compound  symmetry  system  method  result  measured
tetragonal PrRu2Si2  P4/nmm  -  r²SCAN  RMS Fermi velocity vF,rms 4.38 10⁵ m/s; ωp,a 4.40 eV; intraband plasma frequency for b-axis polarisation 4.40 eV; c-axis plasma frequency 3.12 eV  -
orthorhombic LiTl11Pa4F32  Amm2  -  PBE0  calculated VBM–CBM gap 5.10 eV  -
Zr21Si6C6N22  R-3m  (0001) surface  r²SCAN  surface energy γ 3.06 J m-2  -
Zr24GeO47  P1  -  r²SCAN  incompressibility 188 GPa  -
scheelite strontium tungstate  I4_1/a  -  HSE  V/N 14.8 Å³/atom  -
PbAl2S3  P-31m  (0001) surface  r²SCAN  surface energy γ 0.20 J m-2  -
monoclinic Ti2ClF7  C2/c  -  r²SCAN  theoretical density 2.75 g/cm³; atomisation energy per atom 5.07 eV per atom  -
trigonal BaHf8C4O8  P-3m1  -  r²SCAN  incompressibility 104 GPa  -
tetragonal Nb3Au  P4/mmm  -  r²SCAN  formation energy from the elements -0.09 eV per atom  -
cubic ordered Mg0.75Cd0.25Se(110) surface  P-43m  -  r2SCAN+rVV10  surface energy γ 0.60 J m-2  -
monoclinic CaY4W2O12  C2/m  -  G0W0 from r2SCAN (with r2SCAN's spin-orbit coupling added)  smallest direct bandgap in single-shot GW (G₀W₀) with spin–orbit effects 3.33 eV; calculated G₀W₀+SOC gap difference Eg(direct) − Eg(fundamental) 0.02 eV  -
orthorhombic K2ZnSe2  Ibam  -  DD-r2SCANH with spin-orbit coupling  calculated VBM–CBM gap 4.07 eV  band gap 3.4 eV (powder, diffuse reflectance)
orthorhombic Li2HgCl4  Cmmm  -  r2SCAN+rVV10  V/N 20.6 Å³/atom  -
tetragonal zinc aluminum telluride  I-4  -  HSE  V/N 31.1 Å³/atom  -
ThCl2  P63/mmc  -  HSE06+D3  net magnetic moment μ 0.00 μB/atom  -
hexagonal CsTi8Ta8C8P4Se8(0001) surface  P-6m2  slab: large  r²SCAN  oxygen adsorption energy calculated with the r²SCAN functional 2.34 eV  -
monoclinic InNbMoO7  P2_1/m  -  r2SCAN+rVV10  theoretical density 5.44 g/cm³; formation energy with respect to competing phases 58 meV/atom; atomisation energy per atom 5.85 eV per atom  -
Ca2LaMg2Ge2O8(AsO4)  I41/acd  -  PBE0  V/N 12.2 Å³/atom  -
Ba3Sc2Te2O12  Pn-3m  -  r²SCAN  calculated VBM–CBM gap 3.30 eV  -
hexagonal Sc2TlB3(0001) surface  P-6m2  -  r²SCAN  work function 4.44 eV  -
triclinic LiCa2ICl4  P-1  -  r2SCAN+rVV10  incompressibility 16 GPa  -
rhombohedral ordered Ga0.5Al0.5GeTe0.25Se0.75  R3m  -  r2SCAN+rVV10  G 23 GPa; modulus of elasticity in tension 57 GPa  -
Ba2(AsO4)Cl  Pbcm  -  r²SCAN  incompressibility 44 GPa  -
CuCd2InSe4  Cm  -  r2SCAN+rVV10  V/N 26.2 Å³/atom  -
monoclinic Nb31CrGe15B  Cm  -  r²SCAN  net magnetic moment μ 0.00 μB/atom  -
rhombohedral Ti3WP2O12  R-3c  -  HSE  formation energy from the elements -2.36 eV per atom  -
rhombohedral KAlSi3CS6  R3m  -  evGW0  calculated VBM–CBM gap 3.61 eV  -
triclinic RbY3In2Se6  P-1  -  r2SCAN+rVV10  Eb (hydrogenic acceptor) 21.9 meV; aB* of a hydrogen-like acceptor 17.4 angstrom; effective static dielectric constant seen by a point charge 18.9  -
tetragonal TiGeSb  P4/nmm  -  r²SCAN  theoretical density 7.13 g/cm³; atomisation energy per atom 4.15 eV per atom; total DOS at the Fermi energy 0.409 per eV per atom  -
SnF2  Pbcn  -  r²SCAN  incompressibility 15 GPa  SnF2 (monoclinic, C2/c): bulk modulus 17.19 GPa (single crystal, 293 K, adiabatic, Hill average of single-crystal constants, ultrasonic pulse)
cubic iron diselenide  -  -  r2SCAN+rVV10  formation energy from the elements -0.32 eV per atom  FeSe2 (Pnnm): formation enthalpy -109 kJ/mol (give or take 0.052, at 298 K)
cubic CaAgAsS3  P2_13  phosphorus incorporated on the sulfur sublattice  r2SCAN, against HSE06's band edges  acceptor-related photoluminescence band maximum ħω_max 1.44 eV; defect capture barrier Eb (classical) 1.06 eV  -